PBEsol run on rhombohedral Al4C3, -2.4% uniaxial strain along [11-20] (remark: without LO-TO splitting) finished: highest phonon wavenumber at q = 0 (without LO–TO splitting) = 856 cm^-1 [experiment: Al4C3 (R-3m): highest zone-centre phonon = 864 cm⁻¹ (the highest of six Raman-active modes, at room temperature, by Raman spectroscopy, on a powder)]
HSEsol run on NbCu2 [I4/mmm] finished: lowest optical-branch frequency at the BZ center (negative for an imaginary mode) = 157.7 cm^-1
HLE16 run on In5P3As2 [C2] finished: harmonic mean of the directional hole effective masses = 0.161 mₑ
HSE06 run on Hf2W3Pt [R-3m] (remark: without LO-TO splitting) finished: highest phonon wavenumber at q = 0 (without LO–TO splitting) = 253 cm^-1
r2SCAN run on SnSi3CGe3 [P3m1] finished: heat of formation = 0.21 eV/atom
HSE06 run on Al5N2As3 [I-4m2], on the lattice of Ga5N2As3 finished: calculated Eg = 1.70 eV
SevenNet-0 (machine-learned potential) run on Ba2ZnF6 [P-3m1], -0.75% uniaxial strain along [0001] finished: energy relative to the unstrained structure = 0.178 meV atom⁻¹, uniaxial tensile stress (negative in compression) = -0.485 GPa
rVV10 run on W2C3 [P63/mmc], on the lattice of W2N3 finished: electronic DOS in a window of about ±0.2 eV centered on the Fermi energy = 0.118 states/eV per atom
SevenNet-0 (machine-learned potential) run on Ru2NiAl3 [P-3m1], +4.5% biaxial strain in the (0001) plane finished: lowest optical-branch frequency at the BZ center (negative for an imaginary mode) = 44.34 cm^-1
r2SCAN run on Sn3TeSe5 [P3m1] finished: electronic DOS in a window of about ±0.2 eV centered on the Fermi energy = 0.120 states/eV per atom
revPBE0 run on KNa2Au3P2 [R-3m] finished: calculated Eg = 1.77 eV
r2SCAN run on HfTiV2Ge2 [I4mm] finished: V/N = 15.8 Å^3/atom
HSE06 run on Gd5ScTeO12 [P1] finished: net magnetization = 1.84 μ_B/atom
HSE06 run on MgZrN2 [I4_1/amd] finished: calculated Eg (direct) = 1.607 eV
HSE06 run on RbTlCuAuI4 [C2], +1% uniaxial strain along [100] finished: energy relative to the unstrained structure = 0.175 meV atom⁻¹, uniaxial tensile stress (negative in compression) = 0.114 GPa
PBEsol run on Cu2ZnGeTe3S [Cm], +3.6% uniaxial strain along [010], other dimensions held finished: lowest optical-branch frequency at the BZ center (negative for an imaginary mode) = 58.50 cm^-1
HISS run on InGaAlBAs2N2 [P1] (remark: doubtful: the cell and its end members may not have kept one structure) finished: formation energy referenced to the I-4 phases of InGaAlBAs4 and InGaAlBN4 = 171.9 meV atom⁻¹
PBEsol run on La4Sc [R-3m] finished: bulk modulus K = 30 GPa
PBEsol run on Cd3Hg3Se5Te [P3m1] finished: lowest optical-branch frequency at the BZ center (negative for an imaginary mode) = 15.63 cm^-1
LDA run on Al3P2As [P6_3mc] finished: calculated Eg = 1.51 eV
PBEsol run on TiIn3 [I4/mmm] finished: single-crystal elastic constant C13 = 47.22 GPa, single-crystal elastic constant C33 = 143.9 GPa, single-crystal elastic constant C44 = 45.57 GPa, Poisson's ratio (Voigt–Reuss–Hill average) = 0.264, polycrystalline longitudinal elastic wave velocity vl = 4.312 km/s, polycrystalline transverse sound velocity = 2.443 km/s
r2SCAN run on CsAlTe2 [C2] (remark: doubtful; without LO-TO splitting) finished: highest phonon wavenumber at q = 0 (without LO–TO splitting) = 366 cm^-1
EAM (force field) run on Ti2TaMo3 [Cmmm], -1% uniaxial strain along [100] finished: lowest optical-branch frequency at the BZ center (negative for an imaginary mode) = 95.57 cm^-1
PBEsol run on GaAl3N4 [C2/m], at 4 GPa (remark: without LO-TO splitting) finished: highest phonon wavenumber at q = 0 (without LO–TO splitting) = 731 cm^-1
PBEsol run on Li3P [Pm-3n] finished: a-axis length = 4.718 Å, mass density = 1.638 g/cc, average nearest-neighbor distance ⟨dNN⟩ = 2.429 Å [experiment: Li3P (hexagonal, P63/mmc): density = 1.43 g/cm³]
HSE06 run on CdSnAsSb [I2_12_12_1] (remark: doubtful: it includes the strain energy of another functional's geometry) finished: heat of formation = -0.13 eV/atom
HISS run on AuAlSe2 [I-42d], on the lattice of AgAlSe2 finished: calculated Eg (direct) = 1.527 eV
HSE06 run on Y3AlN [Pm-3m] finished: electronic DOS in a window of about ±0.2 eV centered on the Fermi energy = 0.347 states/eV per atom
r2SCAN run on AgAl4 [I4/m] finished: V/N = 16.3 Å^3/atom
LDA run on Co6In2CN [Fm-3m] finished: electronic DOS in a window of about ±0.4 eV centered on the Fermi energy = 1.000 states/eV per atom, maximum spin magnetic moment on a single atom = 0.000 Bohr magnetons, spin polarization around the Fermi energy = -30.75 %
PET-OMat-S (machine-learned potential) run on TiTaWMo [Pm] (remark: without LO-TO splitting) finished: highest phonon wavenumber at q = 0 (without LO–TO splitting) = 243 cm^-1
rVV10 run on SnGeO2 [P4mm], -3% biaxial strain in the (001) plane finished: a-axis length = 3.663 Å, cell length c = 4.824 Å, mass density = 5.729 g/cc, average nearest-neighbor distance ⟨dNN⟩ = 2.132 Å, shortest Sn nearest-neighbour distance = 2.225 Å, maximum distance from Sn to its first-shell neighbors = 2.225 Å